DFT results

RbCoCrF6 (F-43m) was studied in r²SCAN, where its magnetic moment per atom equals 0.00 μB/atom.

KGaH4 (Cmcm) was studied in r²SCAN, where its density ρ equals 1.80 g/cc, its formation energy ΔEcp relative to the most competing phases equals 21 meV per atom and its cohesive energy per atom equals 2.41 eV/atom.

CaLa4MgAg4 (P4/m) was studied in r²SCAN, where its magnetic moment per atom equals 0.00 μB/atom.

Li4Ni5Al11 (I4/m) was studied in GGA-PBE, where its density ρ equals 3.98 g/cc, its formation energy ΔEcp relative to the most competing phases equals 43 meV per atom, its cohesive energy per atom equals 3.81 eV/atom and its DOS at the Fermi level equals 0.18 per eV per atom.

Li4Ag2F11 (P-1) was studied in r²SCAN (remark: the magnetic order is undecided), where its maximum local moment m_max equals 0.20 μB, its μ0M equals 0.06 T and its ferromagnetic stabilization energy relative to the lowest competing magnetic order equals 0.0 meV per magnetic atom.

Within r2SCAN+U, low-cristobalite AlPO4 (C2221) is found to have a mean atomic volume of 14.7 Å^3/atom. As measured, AlPO4 (P3121) has a volume of 12.89 Å³/atom (diffraction).

GeSb3AsTe4 (Cm) was studied in r2SCAN+D4, where its mean atomic volume equals 30.1 Å^3/atom.

Within r²SCAN, Y3Os (Pnma) is found to have a density ρ of 7.06 g/cc, a formation energy ΔEcp relative to the most competing phases of -20 meV per atom, a cohesive energy per atom of 5.36 eV/atom and a DOS at the Fermi level of 0.69 per eV per atom.

Within r²SCAN, YMgAl (Imma) is found to have a magnetic moment per atom of 0.00 μB/atom.

SrMnCl4 (I41/a) was studied in r2SCAN+U, where its calculated smallest direct band-gap energy Eg,dir equals 5.08 eV.

Within r²SCAN, KLiNi2O4 (C2/m) is found to have a mean atomic volume of 9.9 Å^3/atom.

Within GGA-PBE, orthorhombic perovskite LaGaO3 is found to have an E_f of -2.65 eV/atom.

CsCoFeSe3 (Ama2) was studied in r2SCAN linear response, mean field, where its T_N^MFA (linear response) equals 1457 K.

CdGaAlTe4 (I-4) (start: r²SCAN) was studied in G0W0@r2SCAN, where its lowest direct Eg^QP (G0W0 from r2SCAN) equals 2.80 eV and its difference between the direct and fundamental band gaps (G0W0 from r2SCAN) equals 0.19 eV.

cubic perovskite TlMnCl3 (Pm-3m) was studied in GGA-PBE, where its mean atomic volume equals 25.6 Å^3/atom.

Li7Si2NO10 (Cm) was studied in r²SCAN, where its mean atomic volume equals 9.3 Å^3/atom.

ZnZrF6 (R-3) (no spin) was studied in r²SCAN, where its E_f equals -3.48 eV/atom.

Within r²SCAN, NaMoSi2O6 (P-1) is found to have a density ρ of 4.09 g/cc, a formation energy ΔEcp relative to the most competing phases of 8 meV per atom and a cohesive energy per atom of 5.91 eV/atom.

Within r²SCAN, Nb3CN2 (P63/mcm) (metal: Mg, role: anode) is found to have an average voltage vs. Mg down to 0.05 V of 0.19 V, a specific capacity for magnesium down to 0.05 V of 148 mAh/g and a volume expansion on discharge to 0.05 V vs. Mg metal of 34 %.

Within r2SCAN+rVV10, KCaAs (Pnma) is found to have an E_f of -1.04 eV/atom.

NdHfN2 (R-3m) was studied in GGA-PBE, where its G-modulus equals 131.8 GPa and its elastic modulus equals 323 GPa.

Within HSE, Ca3CdS4 (Pm-3m) is found to have a calculated smallest direct band-gap energy Eg,dir of 1.48 eV.

Within HSE, ordered inverse spinel Mg2TiO4 is found to have a calculated smallest direct band-gap energy Eg,dir of 5.31 eV, a density ρ of 3.57 g/cc and a formation energy ΔEcp relative to the most competing phases of -5 meV per atom. In experiments on it, the density is 3.52 g/cm³ (tetragonal).

Within HSE, LuCu2RhS4 (Pmc21) is found to have a calculated smallest direct band-gap energy Eg,dir of 1.56 eV.

MgIr2Ga4 (P4/mmm) was studied in r²SCAN, where its mean atomic volume equals 15.7 Å^3/atom.

Within r2SCAN+rVV10, Ta3VC3 (R3m) is found to have a mean atomic volume of 11.6 Å^3/atom.

Within PBEsol+DMFT at 600 K, paramagnetic, Ca2SnVO6 (P21/c) (double counting: following, kelvin: 600) is found to have a PM-phase electronic gap within DMFT of 0.5 eV, a largest long-time local moment (z component, paramagnetic DMFT) of 1.0 μB and a largest unscreened (instantaneous) local moment along one axis within DMFT of 1.53 μB.

Within r2SCAN+rVV10, Tl2BaGeTe4 (I-42m) is found to have a bulk elastic modulus of 25 GPa.

LiNi3O4 (Immm) was studied in r²SCAN, where its maximum local moment m_max equals 1.59 μB, its μ0M equals 0.17 T, its absolute spin polarisation at the Fermi level equals 100 % and its ferromagnetic stabilization energy relative to the lowest competing magnetic order equals -89 meV per magnetic atom.

Ag3CaMn4O12 (Im-3) was studied in GGA-PBE, where its magnetic moment per atom equals 0.45 μB/atom.

CaAlO(BO3) (Ccc2) was studied in r²SCAN, where its mean atomic volume equals 12.9 Å^3/atom. Measurements on it find a volume of 12.89 Å³/atom (diffraction).

Within r²SCAN, Na4LiF5 (Immm) is found to have a density ρ of 2.84 g/cc, a formation energy ΔEcp relative to the most competing phases of 31 meV per atom and a cohesive energy per atom of 3.99 eV/atom.